Calculated properties

Calculations on Ge3C5 (Cm) (at 1.5 GPa) with PBE0@PBE (remark: doubtful: the step to a band edge, which was taken from another method's bands, may not hold here) yield a calculated minimum direct band gap of 1.437 eV. Calculations on MnFe$_2$Pd$_4$Ni$_5$ (Pmm2) (+2.4% biaxial strain in (100), no Poisson relaxation) with DFT-PBEsol (remark: doubtful) yield a strain energy E$_s$ of 18.24 meV atom⁻¹. Calculations on ordered Na$_{1.5}$Li$_{1.5}$P (Pmmm) with SCAN yield a m$_e$* of 0.23 m_e. With DFT (LDA), we obtain for MgCoO$_2$ (R$\bar{3}$m) a volume of 8.9 Å³ per atom. With PBEsol+D3, we obtain for silver copper sulfide (Cmcm) (remark: doubtful: it relaxed to a cell whose proportions differ from the given one's by over 8%) a calculated energy gap of 0.77 eV. Experimentally, AgCuS (room-temperature orthorhombic (beta), Cmc21) has a band gap of 0.9 eV (optical diffuse reflectance). Calculations on MoSSe (P$\bar{3}$m1) with r2SCAN+rVV10 yield a volume of 19.4 Å³ per atom. With DFT-PBE, we obtain for marcasite-type osmium diphosphide (under uniaxial strain of +0.8% in the [010] direction) (remark: doubtful) an ε(0) of 30.3. With DFT-PBEsol, we obtain for CuCl (Fm-3m) a D$_{calc}$ of 5.272 g/cm³, an average distance from each atom to its closest neighbor of 2.498 Å, an a-axis length of 4.996 Å and a mean bond length between the Cu site and its 6 nearest neighbours of 2.498 Å. Experiment gives CuCl (phase not stated) a density of 4.14 g/cm³ (cubic crystals). Calculations on SnSiO4 (Cmmm) with rigid-ion Morse (force field) (remark: without LO-TO splitting) yield a top zone-centre optical mode of 939 1/cm. With HSE06@PBE, we obtain for ordered Ge$_{0.5}$Si$_{2.5}$N$_4$ (Pm) (ε$_{biax}$ = +2.25% in the (001) plane) a calculated minimum direct band gap of 5.490 eV. Calculations on Pb$_2$BiTaO$_6$ (P4/mmm) (P = 12 GPa) with DFT-PBE yield a volume change of -8.258 %. With DFT-r2SCAN, we obtain for CoNi$_3$Ge$_2$Si$_2$ (Pmm2) a volume of 12.0 Å³ per atom. With DFT (LDA), we obtain for AgCrSSe (R3m) a total magnetic moment per atom of 0.75 μ_B/atom. Calculations on Ba2TiSnO6 (Fm-3m) with GW (G0W0@PBE) yield a calculated minimum direct band gap of 4.231 eV. With PET-OMAD-S (machine-learned potential), we obtain for ordered Mg$_{0.5}$Zn$_{0.5}$Se$_{0.75}$Te$_{0.25}$ (Pm) a formation energy from the elements of -0.85 eV/atom. With PBE+D3(BJ), we obtain for WReS$_4$ (P$\bar{6}$m2) a D$_{calc}$ of 8.025 g/cm³, an average distance from each atom to its closest neighbor of 2.402 Å, an a-axis length of 3.153 Å, a unit-cell parameter c of 11.98 Å and a mean bond length between the W site and its 6 nearest neighbours of 2.409 Å.